Crystal	Space group	Case	Method	Remark	Result	lab value
Al4N2PAs	P3m1	(11-20)-oriented surface, t_film = 7.0 Å	PBEsol	-	E_surf 0.39 J/m^2	-
cubic Zr2C	-	(001)-oriented surface, t_film = 7.0 Å	PET-OMat-S (machine-learned potential)	-	E_surf 1.49 J/m^2	-
BeHg3S4	P-43m	-	HSE06	-	conduction-band effective mass 0.14 m_0	-
In4GaAsSb4	Imm2	(100)-oriented surface, t_film = 9.0 Å	HISS	doubtful: it includes the strain energy of another functional's geometry	E_surf 0.50 J/m^2	-
Co	R-3m	(0001)-oriented surface, t_film = 6.7 Å	r²SCAN+rVV10	doubtful: it includes the strain energy of another functional's geometry	E_surf 2.61 J/m^2	Co (phase not stated): mean surface energy 2.282 J/m² (high temperature, printed temperature unit doubtful)
CaAu7	Fm-3m	neutral Ca-on-Au antisite (next to 10 Au and 2 Ca), 32-atom cell, Ca-rich	HSE06	doubtful: it includes the strain energy of another functional's geometry	defect formation energy -1.13 eV	-
c-BN	-	-	r²SCAN0	-	theoretical largest spacing between adjacent energy levels near the Fermi level 6.867 eV; theoretical gap between the highest occupied and lowest unoccupied levels 6.867 eV	band gap 6.2 eV (zinc blende, soft x-ray emission spectroscopy)
WP2 (tungsten phosphide)	Cmc2_1	-	PBEsol	-	density of electronic states g(E) within roughly 0.4 eV on either side of the Fermi level 0.184 states/eV per atom	-
HgZn4S4Se	Imm2	(100)-oriented surface, t_film = 3.9 Å	HSE06	-	EA 3.28 eV	-
InGaAl2P4	P-4m2	Cd substituting for Al (site 3 of 3), 1 in 8	r²SCAN	-	substitution energy 2.07 eV	-
Ta-Mo-Co compound Ta5Mo4Co	P4/mmm	(110)-oriented surface, t_film = 9.0 Å	PBEsol	-	E_surf 2.85 J/m^2	-
Nb-Sn compound NbSn2	I4/mcm	-	MACE-MPA-0 (machine-learned potential)	-	atomic volume 22.6 Å³ per atom	NbSn2 (Fddd): volume 22.12 Å³/atom (diffraction)
Rb2PtC4N4	C2/c	-	HSE06	-	theoretical largest spacing between adjacent energy levels near the Fermi level 3.818 eV; theoretical gap between the highest occupied and lowest unoccupied levels 3.818 eV	-
Nb3WSi2C6	P3m1	tin-for-silicon substitution (site 1 of 2), 1/6 substitution	HSEsol	doubtful: the cell isn't fully relaxed	density of electronic states g(E) within roughly 0.4 eV on either side of the Fermi level 0.289 states/eV per atom	-
Ti-Ta-Ir compound TiTaIr2	P4/mmm	(110)-oriented surface, t_film = 4.1 Å	r²SCAN	-	work function φ 4.40 eV	-
TaNbMnB4	Imm2	Zr substituting for Ta, 1 in 5	HISS	-	density of electronic states g(E) within roughly 0.4 eV on either side of the Fermi level 0.166 states/eV per atom; spin polarization near EF 3.71 %; total spin magnetic moment of the cell 14.13 μ_B; largest local magnetic moment (spin contribution) 3.388 μ_B	-
PtGeTe	P213	-	PET-OMat-S (machine-learned potential)	-	E_f -0.46 eV/atom	-
Mg-Hf-In compound MgHf2In3	Cmmm	-	PET-OMAD-S (machine-learned potential)	-	E_f -0.21 eV/atom	-
KCl3	P-1	Te substituting for Cl (4-fold site), 1 in 24	r²SCAN+D3(BJ)-ATM	-	total spin magnetic moment of the cell 1 μ_B; largest local magnetic moment (spin contribution) 0.401 μ_B	-
MgZrN2	-	(001) film, about 11 Å thick ({11-20} on the underlying hexagonal axes), with Cd for the outermost Mg	PBEsol	-	E_vac − E_VBM 4.04 eV	-
Au-Cu-Sn compound Au2CuSn3	Cmcm	-	PBEsol	-	bulk modulus K 90 GPa	-
Ti2VGe2 (titanium vanadium germanide)	P4/mbm	(100)-oriented surface, t_film = 6.5 Å	SevenNet-0 (machine-learned potential)	-	E_surf 2.16 J/m^2	-
MnBiVO5 (manganese bismuth vanadium oxide)	P1	titanium-for-vanadium substitution, 1/4 substitution	PBEsol+DMFT	-	long-time d-shell moment in the paramagnet (maximum over sites) 4.821 μ_B; instantaneous d-shell moment (maximum over sites) 4.839 μ_B	-
Ca2ScOsO6 (calcium scandium osmium oxide)	P2_1/c	-	HISS	not the ground state	largest local magnetic moment (spin contribution) 1.771 μ_B	-